First-principles data

* In4SiC4 (P63mc, no. 186): vdW-DF-cx (remark: doubtful: it includes the strain energy of another functional's geometry) E_form 0.9 eV per atom
* KOsO3 (Pm-3m, no. 221): rev-vdW-DF2 E_form -1.4 eV per atom
* Ta2CoAg (Pmm2, no. 25): optB88-vdW (remark: doubtful: it includes the strain energy of another functional's geometry) E_form 0.3 eV per atom
* CePdAs2 (P4/nmm, no. 129): PET-OMat-S (machine-learned potential) E_form -0.9 eV per atom
* InGa4N2As3 (R3m, no. 160): revTPSS (remark: doubtful: it includes the strain energy of another functional's geometry) E_form 0.0 eV per atom
* Ti3Ru2Ga3 (P-62m): rev-vdW-DF2 (remark: doubtful: it includes the strain energy of another functional's geometry) E_form -0.5 eV per atom
* Zr4VC3N2 (R-3m, no. 166): MS-B86bl (remark: doubtful: it includes the strain energy of another functional's geometry) E_form -1.1 eV per atom
* Ga2GeO5 (C2/c, no. 15): SevenNet-0 (machine-learned potential) E_form -1.7 eV per atom
* ordered Cs0.5Na2.5As (Immm, no. 71): MACE-MPA-0 (machine-learned potential) E_form -0.4 eV per atom
* In4Bi (P-3m1, no. 164): WC (remark: doubtful: it includes the strain energy of another functional's geometry) E_form 0.0 eV per atom
* Bi8Te3 (R-3m, no. 166): DFT (LDA) (remark: doubtful: it includes the strain energy of another functional's geometry) E_form -0.1 eV per atom
* ordered MgS0.25Te0.75 (P3m1, no. 156): vdW-DF-cx E_form -1.0 eV per atom
* InAl2B5N8 (P3m1, no. 156): r²SCAN+D3(BJ)-ATM E_form -0.3 eV per atom
* WRu (Imma, no. 74): optB86b-vdW (remark: doubtful: it includes the strain energy of another functional's geometry) E_form 0.2 eV per atom
* Pb5SiO8 (P-1, no. 2): r²SCAN+rVV10 E_form -1.6 eV per atom
* KNa2P (Pmmn, no. 59): PET-OMat-S (machine-learned potential) E_form -0.3 eV per atom
* Nb5Sn (Cmmm, no. 65): optB88-vdW E_form 0.0 eV per atom
* Ti2SiMoC4 (P3m1, no. 156): DFT-r2SCAN E_form -0.1 eV per atom
* TiRuPt2Si5 (P3m1, no. 156): DFT-PBEsol E_form -0.6 eV per atom
* chalcopyrite CuInS2 (I-42d, no. 122): DFT-r2SCAN E_form -0.6 eV per atom [observed: formation enthalpy -222 kJ/mol (give or take 0.034, from 902 to 1,110 K, by Knudsen-cell mass spectrometry)]
* ordered Zr0.5Ti1.5CoGe (Pm, no. 6): DFT (LDA) (remark: doubtful: it includes the strain energy of another functional's geometry) E_form -0.6 eV per atom
* HfSnPt2Se8 (C2/m, no. 12): DFT (LDA) (remark: doubtful: it includes the strain energy of another functional's geometry) E_form -0.6 eV per atom
* TiTa4Cr5 (P4/mmm, no. 123): DFT-PBEsol E_form 0.0 eV per atom
* LiZrCu4 (F-43m, no. 216): DFT-PBEsol E_form -0.1 eV per atom
* NaAg3VTe4 (P-43m, no. 215): DFT (LDA) (remark: doubtful: it includes the strain energy of another functional's geometry) E_form -0.1 eV per atom
* ScPt6Zn (P4/mmm, no. 123): optB88-vdW (remark: doubtful: it includes the strain energy of another functional's geometry) E_form -0.7 eV per atom
* Co7GeSi6 (P4/mmm): SevenNet-0 (machine-learned potential) E_form -0.4 eV per atom
* TaWMo4CoIr (Pmm2, no. 25): DFT-r2SCAN E_form 0.0 eV per atom
* CdSnZn2Te4 (I-4, no. 82): DFT (LDA) E_form -0.2 eV per atom
* PdNi5B2 (Immm): DFT (LDA) (remark: doubtful: it includes the strain energy of another functional's geometry) E_form -0.2 eV per atom
* Li2SiSeO6 (R3, no. 146): RPA@r²SCAN E_form -1.9 eV per atom
* Si3CSe8 (C2, no. 5): PBEsol+D3(BJ) (remark: doubtful: it includes the strain energy of another functional's geometry) E_form 0.0 eV per atom